WC gives ZrMoN2 (P-6m2) a lowest optical phonon at the zone centre (negative if imaginary) of 129.8 cm⁻¹.

HSEsol predicts that Cd3S2Se (#164) has a calculated band gap of 0.56 eV.

PBEsol predicts that Si3SnC2 (#150) has a calculated band gap of 0.79 eV.

PET-OMat-S (machine-learned potential) gives VNbC2 (#174) (remark: without LO-TO splitting) a top optical phonon of 737 cm⁻¹.

Experiment gives SiC (F-43m) a longitudinal speed of sound of 11.2 km/s (cubic) and a Debye temperature of 1200 K (3C, 300 K). Experiment gives SiC (phase not stated) a transverse speed of sound of 7.27 km/s. PBE gives 3C-SiC (F-43m) a longitudinal speed of sound in a polycrystal of 12.07 km/s, a transverse speed of sound in a polycrystal of 7.678 km/s and an elastic Debye temperature of 1148 K.

HSE06@PBE gives InGa2Al3N6 (#156) (under biaxial strain of -1.6% in the (11-20) plane) a calculated band gap of 2.29 eV.

PET-OMat-S (machine-learned potential) predicts that HgMnTe2 (#160) (remark: not the ground state) has an elastic constant C44 of 11.09 GPa, a Poisson's ratio (Hill average) of 0.341, a longitudinal speed of sound in a polycrystal of 2.884 km/s, a transverse speed of sound in a polycrystal of 1.418 km/s and an elastic Debye temperature of 146.1 K.

When TaC (Fm-3m) is measured, the volume is 11.04 Å³/atom (diffraction). PBE predicts that TaC (F-43m) has a volume of 14.1 Å³ per atom.

rev-vdW-DF2 gives SnMgS2 (P4mm) a mean electron mass of 0.35 electron masses.

MACE-MPA-0 (machine-learned potential) gives a sheet of WMoO6 (-1.2% uniaxial strain along a shortest lattice vector) an energy relative to the unstrained cell of 1.289 meV/atom and a uniaxial stress, positive in tension of -1.873 N/m.

PET-OMAD-S (machine-learned potential) gives YScAl2P4 (R-3m) a bulk modulus of 98 GPa.

PBE gives ScCu2InO4 (#164) (uniaxially strained by -1% along [1-100]) a mean electron mass of 0.48 electron masses.

GFN1-xTB (tight binding) predicts that Ti2V2CN (#12) (under biaxial strain of -0.5% in the (001) plane) has a volume of 11.0 Å³ per atom.

In experiments on KBr (Fm-3m), the highest zone-centre phonon is 115 cm⁻¹ (film, far-infrared transmission). PBE predicts that B1 KBr (remark: without LO-TO splitting) has a top optical phonon of 100 cm⁻¹.

PBE predicts that B2 NiAl (Pm-3m) (+2% uniaxial strain along [111], other dimensions held) has a mean distance to the nearest neighbour of 2.510 Å, a shortest distance from Al to its first shell of neighbours of 2.510 Å and a longest distance from Al to its first shell of neighbours of 2.555 Å.

PBE predicts that Cd6ZnS7 (#119) ((110)-plane biaxial strain: -3%, cell clamped out of plane) has a mean electron mass of 0.16 electron masses.

HSE06 gives VNbO2Se2 (#65) a largest spin moment on one atom of 1.921 μB.

SevenNet-l3i5 (machine-learned potential) predicts that HfMoN (#156) (remark: without LO-TO splitting) has a top optical phonon of 536 cm⁻¹.

HSE06@PBE predicts that PbSi2N4 (#9) has a calculated smallest direct gap of 2.158 eV.

PBEsol predicts that Pd3As (#82) (under biaxial strain of +1% in the (001) plane) has a density of states within about 0.4 eV of the Fermi level of 0.430 states/eV per atom, an energy relative to the unstrained cell of 1.265 meV/atom and a mean in-plane stress, positive in tension of 1.384 GPa.

As measured, Ni (Fm-3m) has a volume of 10.94 Å³/atom (diffraction). PBEsol predicts that Ni has a volume of 10.4 Å³ per atom.

PET-MAD-S 1.6 (machine-learned potential) predicts that Ge4SeTe3 (#12) (at 2 GPa) has a volume of 24.7 Å³ per atom.

Measurements on unstrained ZnSe (cubic, F-43m) find a band gap of 2.67 eV (300 K). LDA (VWN) gives ZnSe (under biaxial strain of +3.6% in the (001) plane) a calculated band gap of 0.81 eV.

MACE-MPA-0 (machine-learned potential) gives AgP2VSe6 (#5) (remark: doubtful: it includes the strain energy of another functional's geometry) an energy of formation of -0.27 eV per atom.